DFT results

With linear response in PBEsol, we obtain for skutterudite NiP3 an electron-phonon interaction constant λ of 0.45.
Calculations on L12 Zr3In with linear response in PBEsol yield an electron-phonon interaction constant λ of 0.38.
Calculations on Ho3N2 [P-3m1] with linear response in r²SCAN yield an electron-phonon interaction constant λ of 0.24.
Calculations on Ti5In2C3 [R-3m] with linear response in r²SCAN yield an electron-phonon interaction constant λ of 0.148.
Calculations on LaMgCu [P-62m] with linear response in r²SCAN yield an electron-phonon interaction constant λ of 0.79.
Calculations on Ta2Te [P4/nmm] with linear response in PBEsol yield an electron-phonon interaction constant λ of 0.90.
With linear response in r²SCAN, we obtain for Sc2NiGaSi5 [Amm2] an electron-phonon interaction constant λ of 0.52.
With linear response in PBEsol, we obtain for Ti10Ga3Sb3 [Fmm2] an electron-phonon interaction constant λ of 0.35.
Calculations on Cu2TeBr [I-42d] with linear response in r²SCAN yield an electron-phonon interaction constant λ of 0.90.
With linear response in r²SCAN, we obtain for Na3BaGe3 [P63/m] an electron-phonon interaction constant λ of 0.54.
Calculations on Sc3Cu4Ge4 [Immm] with linear response in r²SCAN yield an electron-phonon interaction constant λ of 0.17.
As measured, TiIrGe (Pnma) has an electron–phonon coupling constant of 0.48 (polycrystal, by McMillan's formula, McMillan formula from Tc and Debye temperature). Calculations on TiIrGe [Pnma] with linear response in PBEsol yield an electron-phonon interaction constant λ of 0.80.
Calculations on Ti4AlC3 [P63/mmc] with linear response in r²SCAN yield an electron-phonon interaction constant λ of 0.15.
Calculations on ScNiSi [Pnma] with linear response in r²SCAN yield an electron-phonon interaction constant λ of 0.36.
With linear response in r²SCAN, we obtain for Y2Tc2C3 [C2/m] an electron-phonon interaction constant λ of 0.47.
Calculations on YPt7Ge2 [I4/mmm] with linear response in PBEsol yield an electron-phonon interaction constant λ of 0.18.
With linear response in r²SCAN, we obtain for SrLaSi4 [I-4m2] an electron-phonon interaction constant λ of 0.42.
With linear response in r²SCAN, we obtain for KCu4Se3 [P4/mmm] an electron-phonon interaction constant λ of 0.32.
Calculations on BaCoRuP2 [I-4m2] with linear response in r²SCAN yield an electron-phonon interaction constant λ of 0.24.
Calculations on NiZnAl4 [P4/mcc] (spin-orbit: if heavy) with linear response in r²SCAN yield an electron-phonon interaction constant λ of 0.48.
Calculations on Nb7B4C4 [Immm] with linear response in r²SCAN yield an electron-phonon interaction constant λ of 0.40.
With linear response in r²SCAN, we obtain for pyrite-type RhSe2 [Pa-3] an electron-phonon interaction constant λ of 1.00.
With linear response in r²SCAN, we obtain for Zr2Si [I4/mcm] an electron-phonon interaction constant λ of 0.23.
Calculations on NiPdGe [P4/nmm] with linear response in r²SCAN yield an electron-phonon interaction constant λ of 0.12.
Calculations on MgTi4N5 [Immm] with linear response in PBEsol yield an electron-phonon interaction constant λ of 0.59.
With linear response in r²SCAN, we obtain for Ti3Ni2Zn3 [R-3m] (spin-orbit: if heavy) an electron-phonon interaction constant λ of 0.30.
Calculations on Ca3PdSi3 [Cmcm] with linear response in r²SCAN yield an electron-phonon interaction constant λ of 0.43.
Calculations on Ir3S8 [R-3] with linear response in PBEsol yield an electron-phonon interaction constant λ of 0.59.
When Nb3Mo (alloy, Im-3m) is measured, the electron–phonon coupling constant is 0.573 (by McMillan's formula, McMillan formula). Calculations on Nb3Mo [Fm-3m] with linear response in PBEsol yield an electron-phonon interaction constant λ of 0.69.
Calculations on Sc4BSe3 [R-3m] (spin-orbit: if heavy) with linear response in r²SCAN yield an electron-phonon interaction constant λ of 0.32.
With linear response in r²SCAN, we obtain for Sc5SiSe5 [C2/m] an electron-phonon interaction constant λ of 0.17.
Calculations on HfTi5C5 [C2/m] with linear response in r²SCAN yield an electron-phonon interaction constant λ of 0.30.